Within r²SCAN, GeLa<sub>2</sub>Ru<sub>2</sub>Si (P4mm) (under 4 GPa pressure) is found to have a mean density of states in a window of roughly ±0.2 eV centred on E<sub>F</sub> of 0.731 states/eV per atom.
Cd<sub>2</sub>Cu<sub>2</sub>GeSi (P-6m2) was studied in GGA-PBEsol, where its elastic stiffness coefficient c<sub>33</sub> equals 93.10 GPa, its elastic stiffness coefficient c<sub>44</sub> equals 6.78 GPa and its Poisson's ratio (Voigt–Reuss–Hill average) equals 0.400.
Within r²SCAN, HfRuSc<sub>4</sub> (P4/mmm) is found to have an enthalpy of formation of -0.23 eV/atom.
Within N12-SX, Y2O2BrI (P4mm, tetragonal) (+6.75% shear strain between [110] and [001]) is found to have a calculated direct band gap of 4.867 eV.
In the lab, unstrained PbO2 (P42/mnm) shows a volume of 13.88 Å³/atom (diffraction). beta-lead(IV) oxide (uniaxially strained by -0.75% along [100]) was studied in SOGGA, where its mean atomic volume equals 14.1 Å³/atom.
N<sub>4</sub>Nb<sub>3</sub>Zr<sub>3</sub> (R32) was studied in GGA-PBEsol, where its mean atomic volume equals 13.1 Å³/atom.
Within GGA-PBEsol, BiO<sub>4</sub>Rb<sub>2</sub>Sb (C2) (uniaxially strained by +3% along [100], zero transverse strain) (remark: without LO-TO splitting) is found to have a highest phonon wavenumber at q = 0 (without LO–TO splitting) of 582 cm⁻¹.
Within r2SCAN+rVV10, BaLaO<sub>6</sub>RuSr (R3) (uniaxially strained by +1.5% along [11-20]) (remark: not the ground state) is found to have a magnetization M of 0.30 Bohr magnetons per atom.
In experiments on CaBr2 (Pnnm), the volume is 32.74 Å³/atom (diffraction). rutile-type calcium bromide was studied in optPBE-vdW, where its mean atomic volume equals 34.2 Å³/atom.
Within GGA-PBEsol, AsI<sub>2</sub>Mg<sub>4</sub>P (P2/m) is found to have a mean atomic volume of 23.8 Å³/atom.
Within rVV10, PtS<sub>3</sub>Se<sub>3</sub>Sn<sub>2</sub> (Cm) is found to have a lowest optical phonon frequency at Γ (imaginary shown as negative) of 51.78 cm⁻¹.
Within r²SCAN, Zr6WPt (I4/mmm) (-0.8% uniaxial strain along [110]) is found to have a mean atomic volume of 20.7 Å³/atom.
Within HSE, HfSn2GeO8 (Cmmm) is found to have a calculated direct band gap of 3.673 eV.
Within HSE, NiAs-type AlP (P63/mmc) (remark: without LO-TO splitting) is found to have a highest phonon wavenumber at q = 0 (without LO–TO splitting) of 463 cm⁻¹.
Cd<sub>6</sub>S<sub>2</sub>SeTe<sub>3</sub> (Cm) was studied in SevenNet-0 (machine-learned potential), where its K<sub>0</sub> equals 38 GPa.
Within rigid-ion Morse (force field), FeLiO<sub>6</sub>Ti<sub>2</sub> (R3) (remark: not the ground state) is found to have an elastic stiffness coefficient c<sub>44</sub> of 66.66 GPa, a Poisson's ratio (Voigt–Reuss–Hill average) of 0.282, a polycrystalline longitudinal sound velocity of 8.304 km s⁻¹, a polycrystalline transverse sound velocity of 4.575 km s⁻¹ and a Θ<sub>D</sub> (elastic) of 702.9 K.